First-principles data

InBSb2 in P-4m2, [100] axis strained uniaxially by -2% / r2SCAN (remark: without LO-TO splitting) / ω_max(Γ) 507 1/cm
rock-salt indium monoselenide in Fm-3m / HSE06 (remark: without LO-TO splitting) / ω_max(Γ) 88 1/cm; vs experiment: InSe (gamma (layered), R3m): highest zone-centre phonon = 227 cm⁻¹ (Raman)
Mg3Ta2O8 in R-3m / r2SCAN (remark: without LO-TO splitting) / ω_max(Γ) 885 1/cm
Ba2ScBiO6 in R-3, (0001) biaxial strain, ε∥ = +2%, ε⊥ = 0 / HSE06 (remark: without LO-TO splitting) / ω_max(Γ) 687 1/cm
ordered Si0.5Ge0.5 in R-3m, (11-20)-plane biaxial strain: +3% / GFN1-xTB (tight binding) (remark: without LO-TO splitting) / ω_max(Γ) 408 1/cm; vs experiment: Si0.5Ge0.5 (diamond-type random alloy, Fd-3m): highest zone-centre phonon = 490 cm⁻¹ (film, 300 K, Raman scattering)
AuCoS2 in P63/mmc / r2SCAN (remark: without LO-TO splitting) / ω_max(Γ) 437 1/cm
TiV2CN2 in P-3m1 / HSE06 (remark: without LO-TO splitting) / ω_max(Γ) 699 1/cm
KCoO2 in P4/nmm / MACE-MPA-0+D3(BJ) (machine-learned potential) (remark: not the ground state; without LO-TO splitting) / ω_max(Γ) 709 1/cm
HfTaNi4Si4 in Cmmm, under 10 GPa pressure / HSE06 (remark: without LO-TO splitting) / ω_max(Γ) 578 1/cm
ordered Cd0.6Zn0.4Se0.8Te0.2 in Cm / Stillinger-Weber (force field) (remark: without LO-TO splitting) / ω_max(Γ) 306 1/cm
monoclinic gallium telluride, [010] axis strained uniaxially by +4.5% / rVV10 (remark: without LO-TO splitting) / ω_max(Γ) 256 1/cm; vs experiment: unstrained GaTe (monoclinic layered, C2/m): highest zone-centre phonon = 280 cm⁻¹ (300 K, Raman spectroscopy)
BaPtCd3 in I4mm, on the lattice of BaPtIn3 / r2SCAN (remark: without LO-TO splitting) / ω_max(Γ) 146 1/cm
Ca2AuBi in Fm-3m, -2.25% biaxial strain in the (001) plane / SOGGA (remark: without LO-TO splitting) / ω_max(Γ) 192 1/cm
MnZnGa in P4/nmm / HSE06 (remark: doubtful; without LO-TO splitting) / ω_max(Γ) 229 1/cm
CoAu5 in Cmmm / HSE06 (remark: not the ground state; without LO-TO splitting) / ω_max(Γ) 159 1/cm
ZnN6 in P21/c, (100)-plane biaxial strain: +1.5% / rVV10 (remark: doubtful: the cell may not be fully relaxed; without LO-TO splitting) / ω_max(Γ) 2177 1/cm